Calculated properties

When TaPt2S5Te (#8) is calculated with r2SCAN+D3(BJ), the formation energy is -0.6 eV/atom.
We ran PET-MAD-S 1.6 (machine-learned potential) on MoSi2-type Ti2Pd (remark: without LO-TO splitting) and found that its highest phonon wavenumber at q = 0 (without LO–TO splitting) is 313 cm-1.
We ran MGGAC on MnSe (I-4m2) and found that its largest local spin magnetic moment μ_spin is 4.449 μ_B.
We ran r2SCAN on SrAuZn2Sn (I4mm) and found that its volume is 23 A^3/atom.
When Ta2CSi (#26) is calculated with PBEsol, the K0 is 185 GPa.
We ran vdW-DF3-opt2 on K2Ag2Cd2Se3S (#1) (remark: doubtful: it includes the strain energy of another functional's geometry) and found that its alloy formation enthalpy from the P2/c parent compounds KAgCdSe2 and KAgCdS2 is 1.307 meV/atom.
When CaAgP (#194) is calculated with GW (G0W0@r2SCAN), the calculated Eg (direct) is 0.800 eV.
We ran rVV10 on AuAsCO (#11) (on the lattice of AgAsCO) and found that its lowest ω_opt(Γ) (< 0 if imaginary) is 33.97 cm-1.
We ran HSE06 on Pd3TeSe5 (#146) and found that its volume is 21 A^3/atom.
We ran r2SCAN+D3(BJ) on Zr2Sn2PtS10 (#164) and found that its effective mass of electrons is 0.68 m_e.
When BaSnS3 (#12) is calculated with PBEsol (remark: without LO-TO splitting), the highest phonon wavenumber at q = 0 (without LO–TO splitting) is 337 cm-1.
We ran HSE06 on Al4NP2As (#25) and found that its calculated Eg (direct) is 1.561 eV.
When BaB2GeO6 (#148) (+1.5% uniaxial strain along [0001], other dimensions held) is calculated with MACE-MPA-0 (machine-learned potential), the energy difference ΔE with respect to the unstrained lattice is 0.844 meV/atom and the axial stress under uniaxial loading (tensile positive) is 1.484 GPa.
When SrF2 (Fm-3m) is measured, the formation enthalpy is -1217.1 kJ/mol (cubic, 298 K). When cubic SrF2 (Fm-3m) is calculated with HSE06, the formation energy is -4.1 eV/atom.
When Zr4CuPdAs6 (#121) is calculated with BEEF-vdW, the calculated band gap is 0.0 eV.
When GaBr2I (#12) is calculated with PET-OMAD-S+D3(BJ) (machine-learned potential) (remark: without LO-TO splitting), the highest phonon wavenumber at q = 0 (without LO–TO splitting) is 305 cm-1.
We ran rVV10 on TiSnPtS6 (#156) (+5.4% shear strain between [1-100] and [11-20]) (remark: doubtful: the cells may differ in a second way, such as a distortion that only some of them made, so their differences needn't come from the stated change) and found that its energy difference ΔE with respect to the unstrained lattice is 9.329 meV/atom.
When Sn2Te5 (#12) is calculated with r2SCAN (remark: without LO-TO splitting), the highest phonon wavenumber at q = 0 (without LO–TO splitting) is 173 cm-1.
We ran HSE06 on TaN (#189) (at 6 GPa) and found that its density of states within about 0.2 eV of the Fermi energy is 0.065 states/eV per atom.
When V6PtNi (#200) is calculated with r2SCAN+SOC, the calculated band gap is 0.0 eV.
When ordered HfZn0.5Cd0.5 (#123) is calculated with rev-vdW-DF2 (remark: doubtful: the average over energy may be far from the value at the Fermi level itself, and can even change the other way), the density of states within about 0.2 eV of the Fermi energy is 0.836 states/eV per atom.
We ran HSE06 on GaScIn2N4 (#8) (-2% biaxial strain in the (100) plane) and found that its maximum distance from N to its first-shell neighbors is 2.324 Å and its perpendicular strain ε⊥ along the (100) normal is 0.993 %.
We ran PBEsol on Mn2SnSi (Cmmm) and found that its unit-cell edge length a is 4.101 Å, its length of lattice vector b is 4.093 Å, its lattice constant c is 6.299 Å, its calculated density is 8.063 g/cm³, its ⟨dNN⟩ is 2.504 Å and its average distance d_avg from Sn to the 12 nearest atoms is 2.813 Å.
In experiments on MgO2 (Pa-3), the optical gap is 4.41 eV (nanostructure, UV-Vis absorption). When MgO2 (Pa-3) (-1.5% biaxial strain in the (001) plane) is calculated with RS-DDH, the calculated Eg (direct) is 8.366 eV.